LDA run on C1 Fe6 Ga2 (P4/mmm), -3.6% biaxial strain in the (100) plane finished: electronic density of states near the Fermi level (within about 0.2 eV) = 0.903 states/eV per atom, spin polarization around the Fermi energy = -46.15 %, maximum site-projected spin moment = 2.143 Bohr magnetons
rev-vdW-DF2 run on Mo1 Te4 W1 (Cc) finished: volume per atom = 26 Å^3/atom
PBEsol run on S8 Ti5 Tl1 (C2/m), -2.4% biaxial strain in the (001) plane finished: electronic density of states near the Fermi level (within about 0.4 eV) = 0.535 states/eV per atom, energy difference ΔE with respect to the unstrained lattice = 10.30 meV atom⁻¹, average in-plane stress (σ_xx + σ_yy)/2 (tensile > 0) = -3.915 GPa
LDA run on ZnAl (R-3m) finished: electronic density of states near the Fermi level (within about 0.2 eV) = 0.343 states/eV per atom, ⟨v_F⟩ = 13.87 10⁵ m/s
PBEsol run on Al5In3P2As2Sb4 (Cm), +0.8% biaxial strain in the (010) plane finished: volume per atom = 27 Å^3/atom
PBEsol run on Cd1 Mg1 Se3 Zn1 (P3m1) finished: volume per atom = 26 Å^3/atom
PET-OMat-S+D3(BJ) (machine-learned potential) run on willemite-II silicon nitride, +1% biaxial strain in the (001) plane finished: volume per atom = 10 Å^3/atom; vs measured: unstrained Si3N4 (P63/m): volume 10.42 Å³/atom (diffraction)
Stillinger-Weber (force field) run on CdHgZnS3 (P3m1), -2.4% biaxial strain in the (0001) plane finished: energy difference ΔE with respect to the unstrained lattice = 11.96 meV atom⁻¹, average in-plane stress (σ_xx + σ_yy)/2 (tensile > 0) = -3.471 GPa